Crystal & Space group & Theory & Volume [Å³/atom] & observed \\
\hline
NbPt$_2$Cu intermetallic & I4/mmm, No. 139 & r2SCAN meta-GGA & 14.8 & - \\
PbYCuSe2S & Cmcm & r2SCAN meta-GGA & 23.1 & - \\
Sc$_2$Pt$_2$GaAl$_3$ intermetallic & Cm, No. 8 & r2SCAN meta-GGA & 17.2 & - \\
CoPt$_4$Cu$_2$ intermetallic & Cmmm, No. 65 & r2SCAN meta-GGA & 13.8 & - \\
C5H8LiNO4 & P212121 & r²SCAN+rVV10 & 8.3 & volume = 8.83 Å³/atom (299 K, diffraction) \\
SrPd$_3$Bi$_2$ intermetallic & C2/m, No. 12 & r2SCAN meta-GGA & 22.8 & - \\
C5H9NO3 & P21/c & r²SCAN+rVV10 & 8.0 & volume = 9.24 Å³/atom (150 K, diffraction) \\
Ba$_2$RhIn intermetallic & Cm, No. 8 & r²SCAN+rVV10 & 39.2 & - \\
AgInF$_5$ (silver indium fluoride) & Immm, No. 71 & r2SCAN meta-GGA & 16.0 & - \\
C9H18N4O5 & P21 & r²SCAN+rVV10 & 8.2 & - \\
CuCd$_3$Cl$_8$ (copper cadmium chloride) & C2/m, No. 12 & r²SCAN+U+rVV10 & 23.7 & - \\
Cr$_2$C (chromium carbide) & Pnma, No. 62 & r2SCAN meta-GGA & 10.0 & - \\
Y$_3$AsS$_2$ & P$\bar{3}$m1, No. 164 & r2SCAN meta-GGA & 22.3 & - \\
RbTl2TmCl6 & R-3 & r²SCAN+rVV10 & 32.3 & - \\
Na$_3$Ho$_2$BiO$_6$ (sodium holmium bismuth oxide) & C2/m, No. 12 & r2SCAN meta-GGA & 14.0 & - \\
La2FeRu3 & R-3m & r2SCAN meta-GGA & 18.6 & - \\